{"formula": "ZnTeO4", "sg": "No. 13", "xc": "r2SCAN+D3(BJ)-ATM", "V/N [Å³ per atom]": 11.1}
{"formula": "Ga2AlBAs4", "sg": "No. 111", "xc": "SCAN+rVV10", "V/N [Å³ per atom]": 20.1}
{"formula": "MoCu4Al", "sg": "No. 65", "xc": "DFT (PBEsol)", "V/N [Å³ per atom]": 12.6}
{"formula": "Pb5SnTe6", "sg": "No. 12", "case": "biaxial ε∥ = +1.5%, (100) plane", "xc": "HSE06 hybrid DFT", "V/N [Å³ per atom]": 34.7}
{"formula": "YInAl2N4", "sg": "No. 82", "xc": "PET-OMAD-S (machine-learned potential)", "V/N [Å³ per atom]": 13.2}
{"formula": "magnesium sulfide", "sg": "No. 186", "case": "at a pressure of 10 GPa", "xc": "HSE06 hybrid DFT", "V/N [Å³ per atom]": 19.9, "experimental value": "MgS (Fm-3m) at ambient pressure: volume 17.61 Å³/atom (diffraction)"}
{"formula": "MgZnSn2P3Sb", "sg": "No. 1", "xc": "PBE0", "V/N [Å³ per atom]": 25.8}
{"formula": "YTiSi", "sg": "No. 129", "xc": "r2SCAN+SOC", "V/N [Å³ per atom]": 20.6}
{"formula": "TaSnSe2", "sg": "P-6m2", "xc": "SCAN+rVV10", "V/N [Å³ per atom]": 23.2}
{"formula": "Ba2FeO2F2", "sg": "No. 139", "xc": "HSE03", "V/N [Å³ per atom]": 17.3}
{"formula": "Co3PdNi8", "sg": "No. 12", "xc": "r2SCAN meta-GGA", "V/N [Å³ per atom]": 11.0}
{"formula": "Mg2NiPd", "sg": "No. 225", "xc": "PET-OMat-S (machine-learned potential)", "V/N [Å³ per atom]": 15.1}
{"formula": "3R-WS2", "sg": "R3m", "case": "at 1 GPa", "xc": "r2SCAN+rVV10", "V/N [Å³ per atom]": 17.7, "experimental value": "WS2 (R3m) at ambient pressure: volume 17.74 Å³/atom (diffraction)"}
{"formula": "CaRuO4", "sg": "I41/a", "case": "+0.5% biaxial strain in the (001) plane", "xc": "HSE06 hybrid DFT", "V/N [Å³ per atom]": 13.1}
{"formula": "InGa2P3", "sg": "No. 119", "case": "at a pressure of 8 GPa", "xc": "DFT (PBEsol)", "V/N [Å³ per atom]": 20.0}
{"formula": "PtRhB2", "sg": "No. 119", "xc": "rev-vdW-DF2", "V/N [Å³ per atom]": 13.5}
{"formula": "MgV2S4", "sg": "No. 12", "xc": "SOGGA", "V/N [Å³ per atom]": 15.8}
{"formula": "magnesium antimonate", "sg": "No. 12", "xc": "optB88-vdW", "V/N [Å³ per atom]": 12.6, "experimental value": "MgSb2O6 (P42/mnm): volume 10.97 Å³/atom (diffraction)"}
{"formula": "zinc-blende ZnSe", "sg": "F-43m", "xc": "DFT (PBEsol)", "V/N [Å³ per atom]": 22.3, "experimental value": "volume 22.55 Å³/atom (diffraction)"}
{"formula": "BaMgOPo", "sg": "No. 186", "case": "biaxial ε∥ = +3%, (0001) plane", "xc": "PBEsol+D3(BJ)-ATM+SOC", "V/N [Å³ per atom]": 27.7}
{"formula": "CdZnSeTe", "sg": "No. 9", "xc": "DFT (PBEsol)", "V/N [Å³ per atom]": 27.8}
{"formula": "CaInSiH", "sg": "No. 156", "xc": "DFT (PBEsol)", "V/N [Å³ per atom]": 19.1}
{"formula": "BaFe2C2", "sg": "No. 139", "xc": "SOGGA", "V/N [Å³ per atom]": 13.3}
{"formula": "TaNbRh4Al6", "sg": "No. 139", "xc": "DFT (PBEsol)", "V/N [Å³ per atom]": 14.2}